Computed values

1. Ca2LaTaO6 (Pc, monoclinic): HSE06 calculated VBM–CBM gap 5.8 eV
2. Hf5Al3C (P63/mcm, hexagonal): HSE06 calculated VBM–CBM gap 0.0 eV
3. In3GaP4 (I-42m, tetragonal): an optimally tuned hybrid with spin-orbit coupling calculated VBM–CBM gap 1.6 eV [observed: In0.75Ga0.25P (P63mc): band gap 1.6 eV (nanostructure, 10 K, photoluminescence assigned to band-to-band emission)]
4. NaH2As3O9 (P-1, triclinic): DD-r2SCANH with spin-orbit coupling calculated VBM–CBM gap 7.2 eV